First-principles data

1. GaAs, on the lattice of GaP: revPBE computed E_g 1.0 eV; vs expt.: unstrained GaAs (zincblende, F-43m): band gap 1.42 eV (300 K, spectroscopic ellipsometry)
2. InCu2ScO4 in P-3m1, no. 164, +1% biaxial strain in the (0001) plane: HSE06 computed minimum direct band gap 3.061 eV